{"compound": "Ta3NbN4", "space_group": "C2", "method": "mBJ", "remark": "doubtful", "electron effective mass [electron masses]": 0.49}
{"compound": "AlGa3O6", "space_group": "R3", "method": "PBEsol", "electron effective mass [electron masses]": 0.27}
{"compound": "Li2GeTeO6", "space_group": "R3", "method": "PBE", "electron effective mass [electron masses]": 0.55}
{"compound": "wurtzite CdS", "space_group": "P63mc", "system": "+2.4% biaxial strain in the (11-20) plane, other dimensions held", "method": "rSCAN", "electron effective mass [electron masses]": 0.14, "experiment": "unstrained CdS (wurtzite, P63mc): electron mass = 0.21 m_e (300 K)"}
{"compound": "YGaIn2N4", "space_group": "Pm", "system": "+1% strain applied along the [001] axis", "method": "PBEsol", "electron effective mass [electron masses]": 0.12}
{"compound": "KH2N", "space_group": "P4_2/ncm", "method": "optB88-vdW", "electron effective mass [electron masses]": 0.40}
{"compound": "Ti2ZrPb3O9", "space_group": "Pmm2", "system": "(100) in-plane biaxial strain of +2%, no out-of-plane cell relaxation", "method": "r²SCAN", "remark": "doubtful", "electron effective mass [electron masses]": 1.34}
{"compound": "TiGe2O6", "space_group": "C2", "method": "PBEsol", "remark": "doubtful", "electron effective mass [electron masses]": 1.34}
{"compound": "Ta2S5", "space_group": "Pbam", "method": "PBEsol", "electron effective mass [electron masses]": 0.41}
{"compound": "Ba2HgB2O6", "space_group": "R-3m", "method": "PBEsol", "electron effective mass [electron masses]": 0.41}
{"compound": "GaInCu2O4", "space_group": "P-3m1", "method": "RPBE", "remark": "doubtful: the gap is so narrow that the bands may be inverted", "electron effective mass [electron masses]": 0.42}
{"compound": "ZrPbO3", "space_group": "P4mm", "method": "rev-vdW-DF2", "electron effective mass [electron masses]": 0.32}
{"compound": "4H-ZnS", "space_group": "P63mc", "system": "-0.75% biaxial strain in the (0001) plane", "method": "PBEsol+U", "electron effective mass [electron masses]": 0.18, "experiment": "unstrained ZnS (F-43m): electron mass = 0.2 m_e (infrared cyclotron resonance in pulsed fields)"}
{"compound": "B5P3As2", "space_group": "R3m", "system": "(0001) in-plane biaxial strain of +2%", "method": "PBEsol", "electron effective mass [electron masses]": 0.34}
{"compound": "Ti2GeSiO8", "space_group": "C2/m", "system": "on the lattice of Sn2GeSiO8", "method": "PBEsol", "electron effective mass [electron masses]": 0.55}
{"compound": "Sr2LuNbO6", "space_group": "P4/mmm", "method": "LDA", "remark": "doubtful: the gap is so narrow that the bands may be inverted", "electron effective mass [electron masses]": 0.43}
{"compound": "NiMnF4", "space_group": "Cmmm", "system": "(001) in-plane biaxial strain of -2%", "method": "PBEsol", "remark": "doubtful", "electron effective mass [electron masses]": 1.81}
{"compound": "RbMg2AsSe", "space_group": "I-4m2", "method": "r²SCAN", "electron effective mass [electron masses]": 0.18}
{"compound": "GeSi3", "space_group": "Cm", "system": "uniaxial ε_[001] = +2%, ε⊥ = 0", "method": "GFN1-xTB (tight binding)", "remark": "doubtful", "electron effective mass [electron masses]": 0.35}
{"compound": "Ga5InTe6", "system": "2D slab, biaxial strain ε∥ = -1.2%", "method": "r²SCAN", "electron effective mass [electron masses]": 0.39}
{"compound": "AlGaIn2S5O", "space_group": "Cm", "system": "-1.2% strain applied along the [010] axis", "method": "r²SCAN", "electron effective mass [electron masses]": 0.20}
{"compound": "CdSSe4", "space_group": "Pmn2_1", "system": "+1.6% strain applied along the [100] axis", "method": "PBE+D3(BJ)", "electron effective mass [electron masses]": 0.95}
{"compound": "yavapaiite-type BaGeP2O8", "system": "-2% strain applied along the [100] axis", "method": "PBEsol", "electron effective mass [electron masses]": 0.62}
{"compound": "Ga2SeS", "system": "2D slab, biaxial strain ε∥ = +0.5%", "method": "r²SCAN", "electron effective mass [electron masses]": 0.47}